DFT results

Crystal & Symmetry & System & Functional & Remark & Result & measured \\
\hline
tetragonal W2Cr & I4/mmm & (1 0 0) slab, d_slab = 7.6 Å & r²SCAN & - & computed energy gap 0.00 eV & - \\
hexagonal AuGa & P6_3/mmc & (11-20) slab, d_slab = 7.7 Å & r²SCAN & - & computed energy gap 0.00 eV & bulk AuGa (Pnma): band gap 0 eV (a metal, no gap) \\
monoclinic CsKO & C2/m & neutral potassium self-interstitial, 36 atoms/cell & PBE0 & doubtful & computed largest energy gap near the Fermi level 1.141 eV; net magnetic moment of the simulation cell (spin only) 1 Bohr magnetons & - \\
monoclinic IrPdSi2 & P2_1/m & (0 0 1) slab, d_slab = 12.1 Å & PET-OMat-S (machine-learned potential) & - & E_surf 1.68 J/m^2 & - \\